Simulation summary

rhombohedral Ge3TeSe8 in #166 by r²SCAN-L => N(E) within ~0.4 eV of EF 0.248 states/eV per atom
monoclinic La2Ag2O5 in #12, (100) biaxial strain, ε∥ = -4.5%, ε⊥ = 0 by SevenNet-l3i5 (machine-learned potential) => strain energy per atom 56.71 meV/atom, average in-plane stress (tensile positive) -14.33 GPa
monoclinic Zr2PbGeS6Se2 in #8, under 6 GPa by rVV10 => volume 21.1 Å3/atom
rhombohedral manganese in #166, biaxial ε∥ = +2%, (0001) plane by HSE06 hybrid DFT (remark: doubtful: the cell may not be fully relaxed) => volume 10.4 Å3/atom; vs experimental value: unstrained Mn (I-43m): volume 12.21 Å³/atom (298 K, diffraction)
HgTe in F-43m, -1.5% uniaxial strain along [110] by PBEsol+D3(BJ) => volume 33.1 Å3/atom; vs experimental value: unstrained HgTe (F-43m): volume 33.85 Å³/atom (diffraction)
tetragonal MgRh2In in #123 by rev-vdW-DF2 => calculated energy gap 0.00 eV
LaScO3 in Imma by HSE06 hybrid DFT => volume 13.2 Å3/atom; vs experimental value: LaScO3 (Pnma): volume 13.31 Å³/atom (diffraction)
trigonal RbCsPtF6 in #149 by SOGGA => directionally averaged hole effective mass (harmonic mean) 7.434 m_e